Compound  Space group  Case  Theory  Calculated energy band gap [eV]  observed
In5BAlP7  R3m  -  SG4  0.00  -
Ca<sub>2</sub>Ag<sub>5</sub>Al<sub>2</sub>  P4/mmm, No. 123  -  hybrid DFT (HSE06)  0.00  -
Sr<sub>3</sub>In<sub>2</sub>O<sub>6</sub>  I4/mmm, No. 139  -1.5% biaxial strain in the (001) plane  hybrid DFT (HSE06)  2.34  -
AgHg2InSe2S2  Cm  -  hybrid DFT (HSE06)  0.67  -
Sr<sub>3</sub>HfSnO<sub>7</sub>  I4mm, No. 107  on the lattice of Ca3HfSnO7  hybrid DFT (HSE06)  5.35  -
TiSn<sub>2</sub>S<sub>2</sub>Te<sub>2</sub>Se<sub>2</sub>  C2/m, No. 12  -  rev-vdW-DF2  0.00  -
In<sub>2</sub>Ga<sub>3</sub>P<sub>4</sub>Sb  Cm, No. 8  -  r²SCAN0  2.31  -
Pd<sub>3</sub>Se<sub>4</sub>  C2/m, No. 12  -1.5% uniaxial strain along [100]  DFT (r2SCAN)  0.00  -
Sb<sub>2</sub>Ga<sub>2</sub>SSe<sub>5</sub>  P-3m1, No. 164  +1% uniaxial strain along [11-20], other dimensions held  HSE06+D3(BJ)  0.00  -
Sr<sub>2</sub>SeI<sub>2</sub>  R-3m, No. 166  on the lattice of Sr2TeI2  DD-RSH-CAM  5.10  -
NaMoIn<sub>2</sub>F<sub>6</sub>  Fm-3m, No. 225  -  DFT (r2SCAN)  1.63  -
CuSbTe<sub>2</sub> (copper antimony ditelluride)  Cmmm, No. 65  -  vdW-DF3-opt1  0.00  -
Ga7AlTe2Se6  P3m1  at 6 GPa  r²SCAN+D3(BJ)  0.69  -
LaSm<sub>5</sub>IrSe<sub>2</sub>  Amm2, No. 38  -  DFT-PBEsol  0.00  -
Hf<sub>2</sub>Zr<sub>3</sub>Se<sub>4</sub>Te<sub>6</sub>  Cm, No. 8  -  DFT (LDA)  0.00  -
Ta<sub>3</sub>TiC<sub>2</sub>Pb<sub>2</sub>  P3m1, No. 156  on the lattice of Ta3TiC2Ge2  r²SCAN+SOC  0.00  -
MgPb<sub>3</sub>S<sub>3</sub>Se  R3m, No. 160  -  HSE12  0.87  -
CaLiBi  P4/nmm, No. 129  -  hybrid DFT (HSE06)  1.35  -
Cs3K2AgSb2  R-3m  -2.4% biaxial strain in the (10-10) plane  hybrid DFT (HSE06)  1.66  -
PtCo4Ni3  P3m1  -  DFT-PBEsol  0.00  -
InAl<sub>3</sub>PSb<sub>3</sub>  R3m, No. 160  -  LAK  0.95  -
In<sub>4</sub>MgS<sub>3</sub>  P2/c, No. 13  -  DFT-PBEsol  0.00  -
Mg<sub>2</sub>CdI<sub>6</sub>  C2/m, No. 12  -  DSH  4.53  -
MnCl<sub>2</sub> (manganese dichloride)  P4/nbm, No. 125  -  hybrid DFT (HSE06)  4.37  -
NiRhCu<sub>3</sub>  Imm2, No. 44  -  hybrid DFT (HSE06)  0.00  -
Hf<sub>4</sub>SnS<sub>9</sub>Se  P3m1, No. 156  at 2 GPa  HSE06+D3  1.14  -
C<sub>4</sub>HClN<sub>2</sub>S<sub>2</sub>  P2<sub>1</sub>/c, No. 14  at 1.5 GPa  HSE06+D3(BJ)  2.27  -
Pt<sub>7</sub>Ag  Fm-3m, No. 225  -  DFT-PBEsol  0.00  -
CsNa<sub>2</sub>Bi  Fm-3m, No. 225  on the lattice of CsNa2Sb  hybrid DFT (HSE06)  0.71  -
F8 Na2 U1  I4/mmm  (001) in-plane biaxial strain of +3.6%  r²SCAN+D3(BJ)+SOC  3.07  -
Mg<sub>4</sub>Au<sub>3</sub>Sb  I4/mmm, No. 139  -  HSE12s  0.00  -
ilmenite cadmium titanium oxide  R-3, No. 148  at 6 GPa  HSEsol  4.65  CdTiO3 (R-3): band gap = 4.03 eV (film, 174.85 nm, UV-Vis transmission)